Calculated properties

Al4Se3S (space group P3m1), +1.5% biaxial strain in the (0001) plane / LDA / reciprocal of the direction-averaged inverse hole effective mass 0.399 m0
AlB5As6 (space group Amm2), at 0.5 GPa / GFN1-xTB (tight binding) / density of states N(E) averaged over approximately EF ± 0.4 eV 0.108 states/eV per atom
MoSTe (space group F-43m, No. 216) / PBE / calculated density 6.169 g/cc / mean nearest-neighbor separation 2.532 Å / a-axis lattice constant 10.32 Å / average distance from the Mo site to its 3 nearest neighbors 2.367 Å
NbSe2, sheet, +1.2% biaxial strain in its plane / GFN1-xTB (tight binding) / density of states N(E) averaged over approximately EF ± 0.2 eV 1.594 states/eV per atom / E_strained − E_unstrained 1.595 meV/atom / avg. in-plane σ2D (tension > 0) 0.653 N/m
Li3VO4 (space group Pmn21), -1.6% uniaxial strain along [010] / r²SCANh / theoretical direct band gap 5.292 eV [experimental value: unstrained Li3VO4 (Pmn21): optical gap = 3.87 eV (single crystal, UV-visible transmission edge)]
strontium tungsten oxide (Sr2WO5) (space group Pnma, No. 62), under biaxial strain of +2% in the (001) plane / MACE-MPA-0 (machine-learned potential) / V/N 14.8 Å3/atom
Ga2In3AlN6 (space group Amm2) / PBEsol / reciprocal of the direction-averaged inverse hole effective mass 0.508 m0
ScInSi2O7 (space group C2, No. 5), under biaxial strain of +1% in the (010) plane / PBE / reciprocal of the direction-averaged inverse hole effective mass 2.373 m0